With DFT (PBE), we obtain for trigonal Cu2InScO4 in #162 (under uniaxial strain of -1.5% in the [0001] direction) a CBM effective mass of 0.64 m_e.
With HSE06+D3(BJ)-ATM, we obtain for rhombohedral TiSiC2 in #160 a computed bandgap of 2.1 eV.
Calculations on Au3Ag3Sn2 in Pmm2 with DFT-LDA yield a volume of 18 Å³ per atom.
Calculations on orthorhombic HfVRe in #74 with DFT (PBEsol) yield a volume of 16 Å³ per atom.
With DFT-LDA, we obtain for tetragonal NaBiTi2O6 in #99 (ε_biax = +1.5% in the (001) plane, all other strains zero) (remark: without LO-TO splitting) a highest Γ-point phonon frequency of 772 cm⁻¹.
With DFT (r2SCAN), we obtain for tetragonal HfSnO4 in #88 a volume of 11 Å³ per atom.
Calculations on rhombohedral NiPt in #166 (ferromagnetic) with DFT (PBEsol) yield a DOS within ~0.4 eV of EF of 1.431 states/eV per atom, a degree of spin polarisation around EF of -48.01 % and a largest local magnetic moment (spin contribution) of 0.761 μ_B. As measured, Ni0.5Pt0.5 (alloy, Fm-3m) has an ordered moment of 0.28 μB (for Ni, magnetic diffuse neutron scattering).
Calculations on trigonal In2GaAlN4 in #156 (-1% (0001) biaxial strain) with GW (G0W0 from PBEsol) yield a computed bandgap of 1.1 eV.
Calculations on tetragonal Cs2SnGeI6 in #83 (under uniaxial strain of -3% in the [100] direction) with DFT (PBEsol) (remark: doubtful: the gap is so narrow that the bands may be crossed or inverted) yield a computed lowest direct bandgap of 0.129 eV. In the lab, Cs2SnGeI6 (alloy, R3m) shows a band gap of 1.5 eV (film, optical absorption).
Calculations on tetragonal SiC in #119 with Tersoff (force field) yield a volume of 11 Å³ per atom. In the lab, SiC (R3m) shows a volume of 10.36 Å³/atom (diffraction).
With DFT (PBEsol), we obtain for ScGaAl2N4 in P4mm (-3% uniaxial strain along [100], other dimensions held) an E(ε) − E(0) of 13.74 meV per atom and a uniaxial tensile stress (negative in compression) of -15.95 GPa.
Calculations on orthorhombic Ti2SeS in #25 (+1.2% (010) biaxial strain) with DFT (PBE) yield an E(ε) − E(0) of 3.828 meV per atom and a ⟨σ∥⟩ (tension positive) of 3.132 GPa.
With PW91, we obtain for cubic BeY3PS4 in #215 (-4.5% (001) biaxial strain) a computed lowest direct bandgap of 1.404 eV.
With PBE+D3(BJ), we obtain for cubic LiCa2Tl in #225 a volume of 27 Å³ per atom.
With GW (G0W0 from LDA), we obtain for cuprite (Cu2O) (+2.4% (110) biaxial strain) a computed lowest direct bandgap of 1.258 eV. Measurements on unstrained Cu2O (Pn-3m) find a band gap of 2.1 eV (298 K).
With DFT (PBEsol), we obtain for Sn3Hf3N8 in Imm2 (on the lattice of Sn3Ge3N8) a directionally averaged hole effective mass (harmonic mean) of 0.649 m_e.
With DFT (r2SCAN), we obtain for tetragonal RuFe2Ni in #123 (+3% [001] uniaxial strain, lateral dimensions fixed) a magnetic moment per atom of 2.0 μB/atom.
Calculations on La2ScAlO6 in I4/m (-1% uniaxial strain along [100]) with DFT (PBEsol) yield a length of lattice vector c of 7.871 Å, a D_calc of 6.277 g/cm³, an average nearest-neighbor distance of 2.028 Å, a d_min(Al–first shell) of 1.890 Å, a maximum distance from Al to its first-shell neighbors of 1.912 Å and an average lateral strain of 0.252 %.
Calculations on orthorhombic PbSrRu2O6 in #44 with DFT (PBE) yield a volume of 13 Å³ per atom.
With DFT-LDA, we obtain for orthorhombic SnGeO4 in #31 (+1.5% [100] uniaxial strain, lateral dimensions fixed) a CBM effective mass of 0.19 m_e.
Calculations on monoclinic BaSrTi2O6 in #6 (ε_biax = +1.6% in the (100) plane, all other strains zero) with DFT (PBEsol) yield an E(ε) − E(0) of 5.777 meV per atom and a ⟨σ∥⟩ (tension positive) of 4.819 GPa.
With PET-OMAD-S (machine-learned potential), we obtain for β-tridymite SiO2 in P63/mmc a lowest optical-branch frequency at the BZ center (negative for an imaginary mode) of -83.34 cm⁻¹.
Calculations on tetragonal Na2CaNI in #123 with DFT (PBE) (remark: doubtful) yield an elastic stiffness coefficient c44 of 26.69 GPa, a ν (Hill average) of 0.203, a longitudinal sound velocity vl (polycrystalline) of 4.433 km s⁻¹, a transverse acoustic velocity vT in polycrystalline form of 2.706 km s⁻¹ and a ΘD (elastic) of 311.4 K.
With HSE06@PBE, we obtain for Cd2Cl3Br in P3m1 a computed lowest direct bandgap of 3.997 eV.
Calculations on orthorhombic Sn2PbSi5 in #35 with PET-OMat-S (machine-learned potential) yield a volume of 26 Å³ per atom.
Calculations on tetragonal GeSb2Te4 in #119 with DFT (PBEsol) yield a heat of formation of 0.0 eV/atom. Measurements on GeSb2Te4 (layered tetradymite-like, R-3m) find a formation enthalpy of -79.14 kJ/mol (298 K, silver-saturated, extrapolated from 455-505 K, EMF of galvanic cells).
Calculations on zinc-blende CdS in #216 (under uniaxial strain of -3% in the [001] direction) with PET-OMAD-S (machine-learned potential) yield a volume of 25 Å³ per atom. Experimentally, unstrained CdS (F-43m) has a volume of 24.81 Å³/atom (diffraction).
With DFT (PBEsol), we obtain for L12 Pd3Au (-1% (110) biaxial strain) a volume of 15 Å³ per atom.
Calculations on monoclinic AgCu4Al5 in #12 (under uniaxial strain of +3.6% in the [010] direction) with LAK yield a DOS within ~0.2 eV of EF of 0.201 states/eV per atom.
With SevenNet-l3i5 (machine-learned potential), we obtain for WC-type VN in P-6m2 (+1% uniaxial strain along [1-100]) (remark: without LO-TO splitting) a highest Γ-point phonon frequency of 477 cm⁻¹.
Calculations on hexagonal Ba2Mn2Bi2O in #194 with DFT (PBEsol) (remark: not the ground state) yield a computed bandgap of 0.0 eV.
Calculations on tetragonal La2ZnVO6 in #123 with DFT (PBE) (remark: doubtful: it includes the strain energy of another functional's geometry) yield a heat of formation of -2.6 eV/atom.